Calculated properties

| Compound | Symmetry | Functional | Result | experiment |
|---|---|---|---|---|
| UBi2 | P4/nmm | r2SCAN+rVV10 | volume per atom 30.4 Å^3/atom | volume = 29.33 Å³/atom (diffraction) |
| KNb(AsO4)2 | Pnma, No. 62 | r2SCAN+rVV10 | calculated E_gap 3.44 eV | - |
| RaSrI3 | Cmc21, No. 36 | r2SCAN+rVV10 | magnetization M 0.00 Bohr magnetons per atom | - |
| CsMgBi | P4/nmm, No. 129 | r2SCAN+rVV10 | K0 20 GPa | - |